At the PET-OMat-S (machine-learned potential) level, Mg3 Ni1 O4 (Pm$\bar{3}$m, No. 221) (remark: not the ground state) shows a V/N of 9.6 Å^3/atom.

According to WC, Cu1 Li1 O2 (C2/m, No. 12) has a V/N of 9.3 Å^3/atom.

At the PET-OMAD-S (machine-learned potential) level, L12 Ag$_3$In shows a V/N of 17.8 Å^3/atom. Experiment gives it a volume of 17.79 Å³/atom (diffraction).

At the PBE level, orthorhombic tridymite (SiO$_2$) (C222$_1$, No. 20) shows a V/N of 15.6 Å^3/atom. Experiment gives SiO2 (C2221) a volume of 15.08 Å³/atom (diffraction).

According to MACE-MPA-0 (machine-learned potential), Bi4 Ca8 O1 S1 (Cmmm, No. 65) has a V/N of 29.7 Å^3/atom.

According to PET-OMAD-S+D3(BJ) (machine-learned potential), Cd4 Mg3 S8 Zn1 (Pm, No. 6) has a V/N of 22.5 Å^3/atom.

At the PBEsol level, η-AuSn4 (Ccce) shows a V/N of 24.8 Å^3/atom. Measurements on AuSn4 (Aea2) find a volume of 24.84 Å³/atom (diffraction).

At the PET-MAD-S 1.6 (machine-learned potential) level, Ga2 N5 Sc3 (I4/mmm, No. 139) shows a V/N of 10.6 Å^3/atom.

At the PBEsol level, chalcopyrite CuInTe$_2$ shows a V/N of 29.4 Å^3/atom. In the lab, it shows a volume of 29.33 Å³/atom (diffraction).

According to MACE-MPA-0+D3(BJ) (machine-learned potential), SnSiGe2O8 (Imm2) has a V/N of 9.8 Å^3/atom.

At the PBEsol level, Hg1 S1 Se1 Zn1 (R3m, No. 160) shows a V/N of 23.8 Å^3/atom.

According to r²SCAN, Ag2 Li1 Zn1 (P4/mmm, No. 123) has a V/N of 15.3 Å^3/atom.

At the PBEsol level, Cd1 Ge4 Si1 Sr3 (Cm, No. 8) shows a V/N of 24.3 Å^3/atom.

At the PBEsol level, Bi2 O6 Sr1 (P$\bar{3}$1m, No. 162) shows a V/N of 16.0 Å^3/atom. In experiments on Bi2 O6 Sr1 (P-31m), the volume is 15.77 Å³/atom (diffraction).

According to WC, In2 N1 P1 (P3m1, No. 156) has a V/N of 20.6 Å^3/atom.

According to PET-OMAD-S (machine-learned potential), Pd1 Pt1 Te4 (P2$_1$/c, No. 14) has a V/N of 23.8 Å^3/atom.

At the PBE level, PdPtSn8 (C222) shows a V/N of 24.7 Å^3/atom.

According to PET-OMat-S (machine-learned potential), Ga1 In1 N3 Sc1 (Pm, No. 6) has a V/N of 11.9 Å^3/atom.

At the PET-OMat-S (machine-learned potential) level, Ag4 Li3 Zn1 (Im$\bar{3}$m, No. 229) shows a V/N of 15.9 Å^3/atom.

At the PET-OMat-S+D3(BJ) (machine-learned potential) level, Cl6 Mg2 Zn1 (C2/m, No. 12) shows a V/N of 21.8 Å^3/atom.

According to MACE-MPA-0 (machine-learned potential), C5 Mo6 (C2/m, No. 12) has a V/N of 11.4 Å^3/atom.

According to AM05, YHfZr2 (Pmm2) has a V/N of 24.0 Å^3/atom.

According to SevenNet-0 (machine-learned potential), Al1 Pd2 Pt2 Zn3 (Fmm2, No. 42) (remark: doubtful: it relaxed to a cell whose proportions differ from the given one's by over 8%) has a V/N of 14.7 Å^3/atom.

According to r²SCAN, hexagonal close-packed Sr has a V/N of 57.0 Å^3/atom. Experiment gives Sr (Fm-3m) a volume of 56.32 Å³/atom (diffraction).